DFT results

DFT-PBEsol run on hexagonal NdNiAl [P-62m] (remark: 4f levels left out) finished: calculated band gap E_g = 0.00 eV
DFT-r2SCAN run on trigonal Ta6CN2 [P-31m] finished: density = 15.46 g/cc, energy relative to competing phases = 13 meV per atom, cohesive energy (E_coh) = 8.12 eV/atom, electronic DOS g(E_F) = 0.30 per eV per atom
DFT-r2SCAN run on orthorhombic LaScO3 finished: density = 5.78 g/cc, energy relative to competing phases = -63 meV per atom, cohesive energy (E_coh) = 7.13 eV/atom [measured: density = 5.786 g/cm³ (perovskite, from unit-cell volume)]
DFT-r2SCAN run on triclinic Ba2ZnAsN [P-1] finished: density = 5.43 g/cc, energy relative to competing phases = 67 meV per atom, cohesive energy (E_coh) = 3.51 eV/atom
DFT-r2SCAN run on hexagonal Pr4Zn2P2O5 [P63mc] finished: ΔE_f = -2.56 eV/atom
r2SCAN+rVV10 run on delafossite CuAlO2 [R-3m], (01-12) surface finished: surface energy σ = 1.31 J/m²
DFT-r2SCAN run on cubic Li2PtAl(110) [F-43m] finished: surface energy σ = 1.11 J/m²
DFT-r2SCAN run on Sr2ZnO2Cl2 [I4/mmm] finished: density = 4.52 g/cc, energy relative to competing phases = 11 meV per atom, cohesive energy (E_coh) = 4.47 eV/atom
spin-polarised PBEsol run on −2.3%-strained Ru/Co4/Ti1/Pt1 multilayer finished: surface work function = 4.59 eV, work of separation of the capping layer = 5.69 J/m²
Our DFT code (r2SCAN) run on silver-doped SnS with a dopant concentration of 10^19.3 cm⁻³, grown at 650 °C and anion share 1 finished: log10 p (cm^-3) = 20.34, base-10 logarithm of the compensating charge per cubic centimeter = 15.6, log10 of the solubility limit in cm⁻³ = 20.01, chemical-potential supersaturation = -0.145 eV
r2SCAN+rVV10 run on La2Pt2H [Amm2] finished: ΔE_f = -1.02 eV/atom
r2SCAN+rVV10 run on tetragonal BeInGaTe4 [I-4] finished: density = 5.56 g/cc, energy relative to competing phases = 11 meV per atom
DFT-r2SCAN run on monoclinic NaGe2N3 [Cm] finished: magnetization M = 0.00 μ_B/atom
DFT-r2SCAN run on orthorhombic PdAgAu [Imm2] finished: magnetization M = 0.00 μ_B/atom
r2SCAN+rVV10 run on orthorhombic MgTeO3 [Pnma] finished: density = 5.56 g/cc, energy relative to competing phases = 46 meV per atom, cohesive energy (E_coh) = 4.49 eV/atom
DFT-r2SCAN run on orthorhombic VCoB3 [Cmcm] finished: volume per atom = 7.7 Å^3/atom [measured: volume = 7.95 Å³/atom (diffraction)]
DFT-r2SCAN run on trigonal Cs2MgBeCl6 [P-3m1] finished: volume per atom = 26.9 Å^3/atom
HSE (25% exact exchange in Si, 33% in Ge) defect energies with mass action run on Si:Ga ([Ga] = 10^19.3 cm⁻³) grown at 950 °C finished: log10 p (cm^-3) = 19.30, log10 of the solubility limit in cm⁻³ = 19.61, chemical-potential supersaturation = -0.144 eV
DFT-HSE06 run on cubic Ba2PCl [Fd-3m] finished: calculated lowest direct bandgap = 1.79 eV
DFT-PBE run on CsPt2 [Cmmm] finished: density = 9.32 g/cc, energy relative to competing phases = 126 meV per atom, cohesive energy (E_coh) = 3.83 eV/atom, electronic DOS g(E_F) = 1.31 per eV per atom
DFT-HSE06 run on cubic Y2MgTe4 [Fd-3m] finished: calculated band gap E_g = 1.30 eV
DFT (LDA) run on orthorhombic GdPt [Pnma], compare: elements finished: volume V calculated within the local density approximation (LDA) = 21.23 Å^3/atom, LDA-calculated formation enthalpy ΔH_f at 0 K = -1.205 eV/atom, largest atomic magnetic moment in the local density approximation = 6.93 μB [measured: volume = 22.25 Å³/atom (diffraction), formation enthalpy = -218.6 kJ/mol (powder, direct synthesis calorimetry)]
learned potential, on a structure that it relaxed and DFT didn't run on tetragonal ReRu3Si2(103) [P4/mmm] finished: N adsorption energy from a machine-learned potential (structure relaxed with the same potential) = -1.08 eV, O adsorption energy from a machine-learned potential (structure relaxed with the same potential) = -0.87 eV, E_ads(N) − E_ads(O) (MLIP relaxation and energies) = -0.21 eV
DFT-r2SCAN run on Ir2GeSi [Pmc21] finished: ΔE_f = -0.51 eV/atom
r2SCAN+rVV10 run on LuPdTe [F-43m] finished: density = 9.77 g/cc, energy relative to competing phases = 387 meV per atom, cohesive energy (E_coh) = 4.73 eV/atom, electronic DOS g(E_F) = 0.62 per eV per atom
optB86b-vdW run on 1T-SnSe2 [P-3m1] finished: energy barrier for interlayer sliding = 2.96 meV/Å², interlayer sliding barrier (at the harder gap if there are two) = 2.96 meV/Å²
RPBE run on tetragonal Ac2Cu2In(201) [P4/mbm] finished: RPBE dissociative adsorption energy of CH4 (adjacent fragments) = 0.32 eV
r2SCAN+rVV10 run on CrB-type ThRh finished: volume per atom = 22.9 Å^3/atom
DFT-r2SCAN run on NdPt2Si2 [P4/nmm] finished: volume per atom = 17.8 Å^3/atom
r2SCAN with spin-orbit coupling run on MgIn2Se4 [I-4] finished: fraction of the CBM spin texture along a single axis (r2SCAN) = 50 %, r2SCAN overall share of conduction-band-edge spins along a single axis = 50 %, valley splitting energy at the top of the valence band with the r2SCAN meta-GGA = 0.000 meV
VASP (PBE, rigid bands) run on Br|Si3|Br with 12×10¹² electrons per cm² finished: bandgap Stark shift = -24 meV, capacitance-equivalent thickness t_CET = 1.47 nm
Our DFT code (PBEsol) run on Al2O3: α-Al2O3 with 1 C, 1 N and 1 H added, and 1 Al removed, in charge state −1, structure c297f9 finished: total energy change from the initial state = -8.42 eV